We ran HSE on SrBiO2Br (I4mm) and found that its theoretical band gap is 2.95 eV.

When LaSbO3 (P21/c) is calculated with HSE, the theoretical band gap is 2.88 eV.

When RbVF3 (P6_3/mmc) is calculated with HSE, the theoretical band gap is 4.04 eV.

When CsNpO4 (Cmcm) (NM calculation) is calculated with GGA-PBE, the theoretical band gap is 1.05 eV.

When CsSrBr3 (Cmcm) is calculated with r2SCAN+rVV10, the theoretical band gap is 5.19 eV.

We ran HSE on SrSO4 (Cmcm) and found that its theoretical band gap is 7.68 eV.

We ran HSE on La2NBr3 (Ibam) and found that its theoretical band gap is 4.06 eV.

We ran DD-RSH-CAM on BeSiO3 (Aem2) and found that its theoretical band gap is 10.45 eV.

We ran HSE on LiAg(OH)2 (C2/m) and found that its theoretical band gap is 2.97 eV.

When CsAlTiO4 (F-43m) is calculated with HSE, the theoretical band gap is 6.04 eV.

We ran GW (G₀W₀@r2SCAN) on KF3 (R-3m) and found that its theoretical band gap is 7.43 eV.

We ran GGA-PBE on TlVI3 (P63/mmc) and found that its theoretical band gap is 0.89 eV.

When La2SbH3 (P-3m1) is calculated with r2SCANh, the theoretical band gap is 1.42 eV.

When LiTmO2 (I41/amd) is calculated with HSE (remark: 4f levels left out), the theoretical band gap is 6.18 eV.

When NiPtO2 (P6_3/mmc) is calculated with r²SCAN, the theoretical band gap is 0.00 eV.

We ran HSE on TaSbO3 (C2/m) and found that its theoretical band gap is 1.18 eV.

When LiCuSe (P4/nmm) is calculated with HSE, the theoretical band gap is 2.01 eV.

We ran HSE on NaGaH3 (C2/m) and found that its theoretical band gap is 3.84 eV.

We ran HSE on LiPrO2 (P4/mmm) (remark: 4f levels left out) and found that its theoretical band gap is 1.98 eV.

When CrSbSe3 (Pnma) is calculated with HSE, the theoretical band gap is 1.29 eV. In experiments on it, the band gap is 0.7 eV (polycrystal, resistivity against temperature).

We ran r2SCAN+U on V5F12 (C2) and found that its theoretical band gap is 0.35 eV.

We ran HSE on Na2PtSe2 (C2/m) and found that its theoretical band gap is 1.65 eV.

When Au3Br2 (Cmcm) is calculated with HSE, the theoretical band gap is 2.13 eV.

When VCr2Si6 (Immm) is calculated with GGA-PBE, the theoretical band gap is 0.00 eV.

When Na2CuTaSe4 (P-42m) is calculated with DD-r2SCANH with spin-orbit coupling, the theoretical band gap is 4.18 eV.

When SbTe (P-3m1) is calculated with r²SCAN, the theoretical band gap is 0.00 eV.

We ran r2SCAN+rVV10 on NiSnF6 (R-3) and found that its theoretical band gap is 3.24 eV.

When LiBe2(BO3)Cl2 (R3) is calculated with r2SCAN+rVV10, the theoretical band gap is 5.47 eV.

When BaPb3Br4F4 (P4mm) is calculated with HSE, the theoretical band gap is 3.95 eV.

When H2POI3 (Cm) is calculated with HSE, the theoretical band gap is 2.57 eV.

When YAgTe2 (Fd-3m) is calculated with r2SCAN+rVV10, the theoretical band gap is 1.22 eV.

We ran r2SCANh on LiCuMgS2 (P2_1/m) and found that its theoretical band gap is 2.83 eV.